Computed values

1. wolframite-type GaTaO4 (space group P2/c), P substituting for O (next to 1 Ga and 2 Ta), 1 in 16: HSE06 computed widest gap near the Fermi level 1.567 eV, computed gap between filled and empty levels 1.098 eV, net spin moment of the cell 1 μB, largest spin moment on one atom 0.168 μB; vs experiment: undoped GaTaO4 (P2/c): band gap = 4.61 eV (powder, diffuse reflectance)
2. HgZn2S2Se (space group #160), Cl incorporated on the S sublattice (next to 4 Zn), site fraction 1/8: HSE06 computed widest gap near the Fermi level 0.722 eV, computed gap between filled and empty levels 0.000 eV
3. CdZn5S4Se2 (space group #6), neutral Zn monovacancy (site 3 of 5), supercell of 24 atoms: HSE06 (remark: doubtful: the run may have ended in a false, metastable or unconverged electronic or spin state) computed widest gap near the Fermi level 2.676 eV, computed gap between filled and empty levels 0.000 eV
4. Sc3AuO6 (space group P-1), neutral Au-on-Sc antisite (6-fold site), 30-atom cell: optB86b-vdW computed widest gap near the Fermi level 1.293 eV, computed gap between filled and empty levels 1.293 eV